At the WC level, NiAs-type PtSb (started as P63/mmc) (remark: doubtful: it includes the strain energy of another functional's geometry) shows an E$_f$ of -0.40 eV atom⁻¹. When it is measured, the formation enthalpy is -105 kJ/mol, or -0.545 eV/atom (298.15 K, direct synthesis calorimetry).